ZnRh5Ni4 (space group No. 123) by PBEsol => density of states within about 0.2 eV of the Fermi level 1.497 states/eV per atom
Zn6W (space group No. 225) by optB88-vdW => Poisson's ratio (Hill average) 0.269, longitudinal speed of sound in a polycrystal 4.801 km/s, transverse speed of sound in a polycrystal 2.700 km/s, elastic Debye temperature 355.1 K
CrFCl2 (space group No. 71), +2% (001) biaxial strain by LDA+U => net magnetic moment 0.75 μB per atom
AgBiTe2 (space group R-3m), started as R-3m by WC => density of states within about 0.4 eV of the Fermi level 0.236 states/eV per atom
AlCd3Pt4 (space group No. 139), using the Pt4Zn3Al cell parameters by HSE06 => calculated band gap 0.00 eV
cubic BaZrO3 (space group Pm-3m), -1% biaxial strain in the (110) plane by PBEsol => static dielectric constant 71.9 [measured: unstrained BaZrO3 (Pm-3m): static permittivity 43 (ceramic, at 1 MHz)]
spinel Zr3N4 by PET-OMat-S (machine-learned potential) => volume 13.7 Å³ per atom [measured: Zr3N4 (I-43d): volume 10.94 Å³/atom (diffraction)]
SnTl2I6 (space group No. 225) by mBJ => mean electron effective mass 0.21 electron masses
NiRu5W2 (space group No. 38), +1% (001) biaxial strain by PET-MAD-S 1.6 (machine-learned potential) => volume 13.8 Å³ per atom
TiHfZrTaSe8 (space group Cm), at 4 GPa by rev-vdW-DF2 => volume 21.4 Å³ per atom
CuV2Si2 (space group P4/mbm) by SevenNet-0 (machine-learned potential) => lowest optical phonon at the zone centre (negative if imaginary) 118.3 cm⁻¹
SnCu2SrSb2 (space group No. 164) by LDA => bulk modulus 62 GPa
Ag4Au2Pt (space group No. 65) by MACE-MPA-0 (machine-learned potential) (remark: without LO-TO splitting) => highest zone-center phonon frequency 158 cm⁻¹
MoHf4Si3C8 (space group No. 156) by WC => density of states within about 0.4 eV of the Fermi level 0.247 states/eV per atom
NiB4 (space group R-3m), -0.8% biaxial strain in the (0001) plane by r2SCAN => volume 7.2 Å³ per atom
NbAlSr2O6 (space group No. 225), +1.2% uniaxial strain parallel to [111] by PBEsol (remark: doubtful) => hole mass (harmonic mean over directions) 1.140 m_e
Zn5Be2S7 (space group No. 160), (0001)-plane biaxial strain: +3%, cell clamped out of plane by GW (G₀W₀@r2SCAN) => calculated band gap 3.78 eV
FeCs3Se4 (space group No. 139) by SCAN+rVV10 (remark: not the ground state; doubtful: it includes the strain energy of another functional's geometry) => formation energy -0.80 eV per atom
PtSr2O2F2 (space group No. 139) by SevenNet-l3i5 (machine-learned potential) => lowest optical phonon at the zone centre (negative if imaginary) -117.3 cm⁻¹
Ni4Pt2Fe (space group No. 12) by PBEsol => formation energy -0.05 eV per atom
NiCa2I (space group No. 11) by PET-OMat-S (machine-learned potential) => lowest optical phonon at the zone centre (negative if imaginary) 55.28 cm⁻¹
In2NiCu3Au2 (space group No. 38) by MS-PBEl => density of states within about 0.2 eV of the Fermi level 0.366 states/eV per atom
Cd5FeZr6 (space group No. 71), external pressure of 4 GPa by LDA => density of states within about 0.4 eV of the Fermi level 0.803 states/eV per atom
Sr3Al3Ge2NbO14 (space group No. 150), using the Sr3Ga3Ge2NbO14 cell parameters by r2SCAN => calculated smallest direct gap 4.338 eV